Calculated properties

We ran evGW0@r²SCAN on monoclinic RbLiCd3O4 [Cm, No. 8] (+1% [010] uniaxial strain) and found that its calculated smallest direct gap is 1.978 eV. We ran HSE06 hybrid DFT on rhombohedral Bi6WO12 [R-3, No. 148] and found that its calculated smallest direct gap is 3.673 eV. We ran r²SCAN+rVV10+SOC on orthorhombic CsPbBr3 [Pnma, No. 62] (-0.8% [001] uniaxial strain) and found that its calculated smallest direct gap is 2.825 eV. In experiments on SnO2 (Pbcn), the band gap is 3.74 eV (film, optical transmission). When scrutinyite-type SnO2 is calculated with HSE12, the calculated smallest direct gap is 3.669 eV. When hexagonal MgPbS2 [P63mc, No. 186] is calculated with DFT-LDA, the calculated smallest direct gap is 2.148 eV. Measurements on NbNO (P21/c) find an optical gap of 2.1 eV (at an unstated temperature, on a film). We ran HSE06 hybrid DFT on baddeleyite-type NbNO (biaxially strained by +1% in the (010) plane) and found that its calculated smallest direct gap is 3.086 eV, its energy relative to the unstrained cell is 3.169 meV/atom and its mean in-plane stress, positive in tension is 4.748 GPa. When K2TlInCl8 [I-4] (at 2 GPa) is calculated with DFT-LDA, the calculated smallest direct gap is 2.354 eV. When BSi2As [I-42d] is calculated with vdW-DF3-opt2 (remark: doubtful: the gap is so narrow that the bands may be crossed or inverted), the calculated smallest direct gap is 0.045 eV.